First-principles data

1. ordered In0.25Sc0.75N (Pmm2): DFT-r2SCAN (remark: doubtful) directional harmonic mean hole mass ⟨1/m_h*⟩⁻¹ 0.751 m₀
2. Li2La2Ti3O10 (I4/mmm): DFT-PBEsol mean atomic volume 11 Å3/atom
3. ordered GaTe0.25Se0.25S0.5 (P3m1), +0.5% biaxial strain parallel to (0001): DFT (LDA) E_strain 0.432 meV/atom, avg. in-plane stress (+ = tension) 0.589 GPa
4. Na2Li2V5O12 (P-3): DFT-r2SCAN total magnetic moment per atom 0.2 μB/atom
5. Re2Mn4O9 (P-3c1): PBE+U total magnetic moment per atom 0.0 μB/atom
6. AgNO2 (Imm2), -1.2% uniaxial strain along [100]: r2SCAN+D4 electron effective mass m* 1.66 m₀
7. Sc5InN6 (C2/m), -1.6% biaxial strain parallel to (001): PET-OMAD-S (machine-learned potential) mean atomic volume 11 Å3/atom
8. TiV2NbO8 (Pm): PW91 total magnetic moment per atom 0.2 μB/atom
9. Ni2SO6 (P4_2/mnm): DFT-r2SCAN largest on-site spin moment 1.520 Bohr magnetons
10. Hf5SiN8 (F-43m): DFT-PBE (remark: doubtful) mean high-frequency relative permittivity 9.444, orientationally averaged refractive index in the long-wavelength limit 3.073
11. RbScO2 (P6_3/mmc), -4.5% biaxial strain parallel to (0001): DFT (LDA) mean atomic volume 13 Å3/atom; vs experiment: unstrained RbScO2 (P63/mmc): volume = 14.63 Å³/atom (diffraction)
12. VCr2AlO6 (R3): BLYP (remark: not the ground state) largest on-site spin moment 2.803 Bohr magnetons
13. AlSbP2Br2 (P2/m), at 4 GPa: PET-MAD-S 1.6 (machine-learned potential) mean atomic volume 22 Å3/atom
14. Al4HfZrC5 (R3m), -2% biaxial strain parallel to (0001): DFT-PBEsol mean atomic volume 11 Å3/atom
15. rutile GeO2 (P4_2/mnm): DFT-PBE compression modulus 202 GPa; vs experiment: bulk modulus = 258 GPa (rutile, K' assumed 7)
16. YScPt2Ga10 (Pmmm): DFT-r2SCAN (remark: doubtful: it includes the strain energy of another functional's geometry) ΔE_f -0.6 eV/atom